First-principles data

trigonal Al3As2Sb (P3m1); r²SCAN; unit-cell parameter a 4.131 Å; lattice parameter c 10.14 Å; crystal density 3.905 g/cm3; mean nearest-neighbour (NN) spacing 2.492 Å; minimum distance between any two atoms 2.461 Å
Li4BaSe2I2 (P4/mmm); GGA-PBE; unit-cell parameter a 4.862 Å; lattice parameter c 11.69 Å
tetragonal PtCoNbSi2 (I-4m2); GGA-PBEsol; unit-cell parameter a 3.679 Å; lattice parameter c 10.22 Å; crystal density 9.681 g/cm3; mean nearest-neighbour (NN) spacing 2.406 Å; Pt–neighbour distance averaged over the 4 closest atoms 2.322 Å
orthorhombic Ni2PClBr2 (Pmm2); PBE+D3(BJ); unit-cell parameter a 3.479 Å; cell length b 4.704 Å; lattice parameter c 7.396 Å; crystal density 4.715 g/cm3; mean nearest-neighbour (NN) spacing 2.341 Å; mean layer spacing 7.396 Å
WZ aluminium arsenide, arsenic-site phosphorus (PAs), 1 out of 18; LDA; unit-cell parameter a 3.974 Å; lattice parameter c 6.535 Å; mean distance between the dopant and its 4 nearest neighbours 2.379 Å; change in average atomic volume -0.604 %
TaNbN2 (P-6), C substituting for N, 1 in 18; GGA-PBEsol; unit-cell parameter a 5.190 Å; lattice parameter c 5.796 Å; mean distance between the dopant and its 5 nearest neighbours 2.135 Å; change in average atomic volume 0.254 %
monoclinic ordered W0.5Mo0.5Si2 (P2_1/m), silicon-site germanium (GeSi) (next to 2 Mo, 5 Si and 3 W), 1 out of 16; GGA-PBEsol; unit-cell parameter a 4.529 Å; cell length b 4.534 Å; lattice parameter c 7.850 Å; mean distance between the dopant and its 10 nearest neighbours 2.640 Å; change in average atomic volume 0.726 %
2-manganese tetraphosphide; GGA-PBEsol; unit-cell parameter a 5.069 Å; cell length b 5.781 Å; lattice parameter c 5.815 Å; crystal density 4.168 g/cm3; mean nearest-neighbour (NN) spacing 2.202 Å; minimum distance between any two atoms 2.183 Å [experiment: a = 5.861, b = 5.104, c = 5.836 Å (diffraction, on the paper's own axes), density 4.065 g/cm³ (triclinic 2-layer (2L), 298 K, X-ray density)]
TaSi2 (tantalum disilicide), film with its surfaces parallel to the (0001) planes, thickness t ≈ 9 Å; GGA-PBEsol; unit-cell parameter a 4.769 Å; cell length b 8.260 Å; mean nearest-neighbour (NN) spacing 2.577 Å; z_max − z_min of the atomic positions 6.718 Å
ZnGeP2 (P-4m2); GGA-PBEsol; unit-cell parameter a 3.806 Å; lattice parameter c 5.452 Å
Li3In (Fm-3m); GGA-PBEsol; unit-cell parameter a 6.588 Å
monoclinic ordered MgS0.25Se0.75 (Pm), sulfur-site antimony (SbS), 1 out of 4; GGA-PBEsol; unit-cell parameter a 6.693 Å; cell length b 4.228 Å; lattice parameter c 7.308 Å; mean distance between the dopant and its 4 nearest neighbours 2.777 Å; change in average atomic volume 2.618 %
β-trisilicon tetranitride, nitrogen-site oxygen (ON) (site 1 of 2), 1 out of 16; GGA-PBEsol; unit-cell parameter a 7.602 Å; lattice parameter c 2.974 Å; mean distance between the dopant and its 3 nearest neighbours 1.809 Å; change in average atomic volume 0.683 %
orthorhombic ZrSi2 (zirconium disilicide) (Fddd), silicon-site nickel (NiSi), 1 out of 24; GGA-PBE; unit-cell parameter a 5.110 Å; cell length b 8.663 Å; lattice parameter c 9.023 Å; mean distance between the dopant and its 14 nearest neighbours 2.950 Å; change in average atomic volume -0.025 %
monoclinic ordered Mg0.5Zn0.5Cl2 (C2/m); PBE+D3(BJ); unit-cell parameter a 11.87 Å; cell length b 3.584 Å; lattice parameter c 6.199 Å; crystal density 2.961 g/cm3; mean nearest-neighbour (NN) spacing 2.479 Å; angle between the a and c axes of the conventional cell 100.0 °
Pt2Bi3Sb (R-3), Cd substituting for Sb, 1 in 4; GGA-PBEsol; unit-cell parameter a 9.311 Å; lattice parameter c 11.82 Å; mean distance between the dopant and its 4 nearest neighbours 2.855 Å; change in average atomic volume 0.270 %
monoclinic ordered MoS0.75Se0.5Te0.75 (Cm), tellurium-site antimony (SbTe) (site 3 of 3), 1 out of 6; PBE+D3(BJ); unit-cell parameter a 26.42 Å; cell length b 3.274 Å; lattice parameter c 5.693 Å; mean distance between the dopant and its 3 nearest neighbours 2.776 Å; change in average atomic volume -1.046 %
trigonal Sn2CuAu (P3m1), gold-site lithium (LiAu) (site 2 of 3), dopant: Li, 16.7%; GGA-PBE; unit-cell parameter a 4.295 Å; lattice parameter c 16.00 Å; mean distance between the dopant and its 8 nearest neighbours 2.819 Å; change in average atomic volume -0.911 %
trigonal NiPtCo (P3m1), nickel-site copper (CuNi), dopant: Cu, 11.1%; GGA-PBEsol; unit-cell parameter a 2.621 Å; lattice parameter c 6.216 Å; mean distance between the dopant and its 12 nearest neighbours 2.593 Å; change in average atomic volume 0.226 %
tetragonal Al5CuNbTi (P4/mmm), niobium-site zirconium (ZrNb), 1 out of 4; r²SCAN; unit-cell parameter a 3.833 Å; lattice parameter c 8.551 Å; mean distance between the dopant and its 12 nearest neighbours 2.917 Å; change in average atomic volume 1.770 %
trigonal SnSSe (P3m1), sulfur-site phosphorus (PS) (site 3 of 3), 1 out of 12; PBE+D3(BJ); unit-cell parameter a 3.772 Å; lattice parameter c 17.36 Å; mean distance between the dopant and its 3 nearest neighbours 2.598 Å; change in average atomic volume -1.472 %
orthorhombic Zn4Sr3Sb4 (Immm); GGA-PBEsol; unit-cell parameter a 4.973 Å; cell length b 7.358 Å; lattice parameter c 15.30 Å; crystal density 5.999 g/cm3; mean nearest-neighbour (NN) spacing 2.896 Å; minimum distance between any two atoms 2.659 Å
monoclinic Ni3Fe4 (C2/m); GGA-PBE; unit-cell parameter a 15.98 Å; cell length b 4.071 Å; lattice parameter c 2.462 Å; crystal density 8.299 g/cm3; mean nearest-neighbour (NN) spacing 2.438 Å; angle between the a and c axes of the conventional cell 93.31 °
tetragonal CuSnO2 (P4mm), copper-site magnesium (MgCu), 1 out of 8; PBE+D3(BJ); unit-cell parameter a 3.837 Å; lattice parameter c 4.241 Å; mean distance between the dopant and its 4 nearest neighbours 2.031 Å; change in average atomic volume 2.062 %
SnGeO4 (Cmmm); GGA-PBEsol; unit-cell parameter a 6.456 Å; cell length b 6.560 Å; lattice parameter c 3.054 Å; crystal density 6.557 g/cm3; mean nearest-neighbour (NN) spacing 1.932 Å; minimum distance between any two atoms 1.891 Å
trigonal ordered MoSe1.5Te0.5 (P-3m1), tellurium-site bromine (BrTe), 1 out of 6; PBE+D3(BJ); unit-cell parameter a 3.320 Å; lattice parameter c 25.95 Å; mean distance between the dopant and its 3 nearest neighbours 2.611 Å; change in average atomic volume -0.716 %
orthorhombic Si6C5Sn (Pmm2); r²SCAN (remark: doubtful: the k-mesh, or the interpolation on it, may be too coarse); unit-cell parameter a 3.086 Å
monoclinic Nb2Hf3C5 (C2/m); r²SCAN; unit-cell parameter a 5.596 Å; cell length b 3.231 Å; lattice parameter c 13.35 Å
C15b Cu5Zr, zirconium-site hafnium (HfZr), 1 out of 4; GGA-PBEsol; unit-cell parameter a 6.789 Å; mean distance between the dopant and its 16 nearest neighbours 2.836 Å; change in average atomic volume -0.290 %
hexagonal tungsten monocarbide, (0001) biaxial strain, ε∥ = -1.5%; GGA-PBEsol; unit-cell parameter a 2.858 Å; lattice parameter c 2.847 Å [experiment: unstrained WC (α, hexagonal, P-6m2): a = 2.906, c = 2.839 Å]
trigonal HfSe2 (hafnium(IV) selenide) (P-3m1), (0001) biaxial strain, ε∥ = -1.5%; PBE+D3(BJ); unit-cell parameter a 3.660 Å; lattice parameter c 6.117 Å [experiment: unstrained HfSe2 (C6, P-3m1): a = 3.733, c = 6.146 Å]
YCu (Pm-3m); GGA-PBE; unit-cell parameter a 3.481 Å; crystal density 6.002 g/cm3; mean nearest-neighbour (NN) spacing 3.015 Å; minimum distance between any two atoms 3.015 Å [experiment: a = 3.476 Å (CsCl type, 298 K)]